Calculated properties

hcp Hf in P63/mmc, hexagonal; vdW-DF-cx; longitudinal speed of sound 3.73 km/s; transverse speed of sound 2.03 km/s; Debye temperature 242 K; vs experimental value: longitudinal speed of sound = 3840 m/s (polycrystal), transverse speed of sound = 2000 m/s (hcp), Debye temperature = 252 K (hex)
NiTa2O6 in P42/mnm, tetragonal; optB86b-vdW; longitudinal speed of sound 6.09 km/s; transverse speed of sound 3.19 km/s; Debye temperature 461 K
B1 NbC; SCAN; longitudinal speed of sound 8.81 km/s; transverse speed of sound 5.28 km/s; Debye temperature 773 K; vs experimental value: Debye temperature = 761 K (NaCl type, calorimetric)
chalcopyrite CdSnP2; DFT-PBE; longitudinal speed of sound 4.54 km/s; transverse speed of sound 2.50 km/s; Debye temperature 276 K; vs experimental value: Debye temperature = 264 K (chalcopyrite)
Ti2GeC MAX phase in P63/mmc, hexagonal; rev-vdW-DF2; longitudinal speed of sound 7.38 km/s; transverse speed of sound 4.41 km/s; Debye temperature 613 K; vs experimental value: Debye temperature = 625 K (211 MAX phase, calorimetric)
chalcopyrite CuInS2; rVV10; longitudinal speed of sound 4.61 km/s; transverse speed of sound 2.29 km/s; Debye temperature 269 K; vs experimental value: Debye temperature = 264 K (chalcopyrite)
A15 Nb3Ge in Pm-3n; PBE+D3; longitudinal speed of sound 5.65 km/s; transverse speed of sound 2.81 km/s; Debye temperature 369 K; vs experimental value: longitudinal speed of sound = 5.78 km/s (300 K), transverse speed of sound = 2.9 km/s (300 K), Debye temperature = 302 K (calorimetric, low-temperature specific heat)
LiCa3OsO6 in R-3c; DFT-PBE; longitudinal speed of sound 5.84 km/s; transverse speed of sound 3.28 km/s; Debye temperature 468 K
LaTe3 in Cmcm, orthorhombic; optB86b-vdW; longitudinal speed of sound 3.26 km/s; transverse speed of sound 1.83 km/s; Debye temperature 183 K; vs experimental value: Debye temperature = 180 K (from the low-temperature heat capacity, on a single crystal)
hexagonal TaB2; vdW-DF-cx; longitudinal speed of sound 6.88 km/s; transverse speed of sound 4.06 km/s; Debye temperature 638 K; vs experimental value: Debye temperature = 452 K (calorimetric, low temperature, acoustic modes only convention, low-temperature heat capacity)
B1 KBr; BEEF-vdW; longitudinal speed of sound 3.12 km/s; transverse speed of sound 1.78 km/s; Debye temperature 170 K; vs experimental value: longitudinal speed of sound = 3.08 km/s (at 298 K), transverse speed of sound = 1.696 km/s (rock salt, single crystal, 300 K, Hill average of single-crystal constants, ultrasonic pulse), Debye temperature = 174 K (calorimetric, limit T to 0 K)
CdI2-type HfTe2; PBE+D3; longitudinal speed of sound 2.77 km/s; transverse speed of sound 1.71 km/s; Debye temperature 180 K
auricupride (Cu3Au); rVV10; longitudinal speed of sound 4.07 km/s; transverse speed of sound 1.90 km/s; Debye temperature 263 K; vs experimental value: Debye temperature = 285 K (ordered L1_2, calorimetric)
LuCo3B2 in P6/mmm; PBE+D3; longitudinal speed of sound 6.47 km/s; transverse speed of sound 3.76 km/s; Debye temperature 568 K; vs experimental value: Debye temperature = 476 K (calorimetric, specific heat)
SrAuSi3 in I4mm, tetragonal; BLYP; longitudinal speed of sound 4.22 km/s; transverse speed of sound 2.25 km/s; Debye temperature 270 K; vs experimental value: Debye temperature = 410 K (BaNiSn3 type, polycrystal, calorimetric, specific heat)
K2NiF4-type Sr2RuO4; revPBE+D3; longitudinal speed of sound 6.15 km/s; transverse speed of sound 3.28 km/s; Debye temperature 455 K; vs experimental value: Debye temperature = 417 K (polycrystal, calorimetric, low-temperature limit, fit 4-12 K, relaxation calorimetry)
YNiSi3 in Cmmm; MS2; longitudinal speed of sound 7.27 km/s; transverse speed of sound 4.39 km/s; Debye temperature 571 K; vs experimental value: Debye temperature = 466 K (orthorhombic Cmmm, single crystal, calorimetric, thermal relaxation calorimetry)
rock salt EuS; BEEF-vdW; longitudinal speed of sound 4.03 km/s; transverse speed of sound 2.49 km/s; Debye temperature 272 K; vs experimental value: Debye temperature = 276 K (NaCl type, from elastic constants)
rock salt CaO in Fm-3m, cubic; r²SCAN+D4; longitudinal speed of sound 8.22 km/s; transverse speed of sound 4.95 km/s; Debye temperature 681 K; vs experimental value: longitudinal speed of sound = 7.945 km/s (lime, polycrystal, 298 K, 98% dense, ultrasonic interferometry), transverse speed of sound = 4.932 km/s (rock salt, 298 K, Hill average of single-crystal constants, ultrasonic pulse), Debye temperature = 673 K (rock salt, 298 K, from elastic constants, Hill average, pulse ultrasonics)
HfRh3 in Pm-3m; BEEF-vdW; longitudinal speed of sound 5.25 km/s; transverse speed of sound 2.93 km/s; Debye temperature 386 K; vs experimental value: Debye temperature = 400 K (calorimetric, annealed 3 h at 1700 C)
kagome Fe3Sn2; DFT-PBE; longitudinal speed of sound 4.71 km/s; transverse speed of sound 2.65 km/s; Debye temperature 346 K
fluorite-type CoSi2; r²SCAN+D3; longitudinal speed of sound 7.81 km/s; transverse speed of sound 3.99 km/s; Debye temperature 572 K; vs experimental value: Debye temperature = 510 K
fluorite-type SrF2; DFT (LDA); longitudinal speed of sound 5.44 km/s; transverse speed of sound 2.87 km/s; Debye temperature 386 K; vs experimental value: longitudinal speed of sound = 5.21 km/s (fluorite, polycrystal), transverse speed of sound = 2.845 km/s (300 K, Hill average of single-crystal elastic constants), Debye temperature = 382 K (fluorite, low-temperature limit)
NiO in Fm-3m; vdW-DF2; longitudinal speed of sound 6.51 km/s; transverse speed of sound 3.46 km/s; Debye temperature 534 K; vs experimental value: longitudinal speed of sound = 6.58 km/s (298 K), transverse speed of sound = 3.68 km/s (293 K), Debye temperature = 579 K (298 K, from elastic constants, sound velocities)